Within RPBE, SrMgCuP2 [P3m1, no. 156] is found to have a volume of 21.9 Å³ per atom.
Within PET-OMat-S (machine-learned potential), K2AgCoF6 [Fm-3m, no. 225] is found to have a volume of 15.4 Å³ per atom.
Within PBEsol, Co2Ni2SiGe [P3m1, no. 156] is found to have a volume of 10.8 Å³ per atom.
InGaAlSb3 [P3m1, no. 156] was studied in RPBE, where its volume equals 33.1 Å³ per atom.
InGaAl2O6 [R3, no. 146] (uniaxial strain ε = -3% along [11-20]) was studied in PBE, where its volume equals 9.9 Å³ per atom.
NiAuSn8 [C222, no. 21] (uniaxial strain ε = +4.5% along [001]) was studied in PBE, where its volume equals 25.5 Å³ per atom.
Ba2HfZrO6 [P4/mmm, no. 123] was studied in PBE, where its volume equals 15.0 Å³ per atom.
Within PBEsol, ilmenite-type LiNbO3 (+2.4% equibiaxial strain in (10-10)) is found to have a volume of 11.4 Å³ per atom. When unstrained LiNbO3 (R-3) is measured, the volume is 11.26 Å³/atom (diffraction).